Computed values

PBEsol gives nickel diantimonide (space group #58) a density of states within about 0.2 eV of the Fermi level of 0.439 states/eV per atom, a shear modulus (Hill average) of 46.79 GPa, a Young's modulus (Hill average) of 121.6 GPa, a Poisson's ratio (Hill average) of 0.299, a longitudinal speed of sound in a polycrystal of 4.490 km/s and a transverse speed of sound in a polycrystal of 2.403 km/s. HSE06 predicts that Zr₂NiGa₃ (space group #166) has a density of states within about 0.4 eV of the Fermi level of 0.589 states/eV per atom and a highest zone-centre vibration of the computed cell of 291.1 cm⁻¹. LDA predicts that 1T-platinum disulfide (+3.38% shear strain between [1-100] and [0001]) (remark: doubtful: it relaxed to a cell whose proportions differ from the given one's by over 8%; without LO-TO splitting) has a highest zone-center phonon of 339 cm-1. In experiments on PtS2 (P-3m1), the highest zone-centre phonon is 343 cm⁻¹ (film, Raman). HSE06 gives Cs₂SnCl₄Br₂ (space group #12) a calculated smallest direct gap of 3.369 eV. PET-OMAD-S (machine-learned potential) gives In₂GaAlO₆ (space group #187) a lowest optical phonon at the zone centre (negative if imaginary) of 86.82 cm⁻¹, a mean lattice thermal conductivity at 300 K of 20.02 W/(m K), a lattice thermal conductivity across the c axis at 300 K of 21.76 W/(m K), a lattice thermal conductivity along the c axis at 300 K of 16.53 W/(m K) and a mean lattice thermal conductivity at 300 K with a single isotope of each element of 20.09 W/(m K). HSE06+D3 gives AsSBr (space group #11) a calculated band gap of 1.92 eV. In the lab, AsSBr (phase not stated) shows a band gap of 2.5 eV (temperature dependence of conductivity). HSE06 gives K5AgO2S (space group P4/mmm) (remark: doubtful) a hole mass (harmonic mean over directions) of 2.208 m_e. LDA gives Ti₆O (space group #162) a lowest optical phonon at the zone centre (negative if imaginary) of 136.4 cm⁻¹.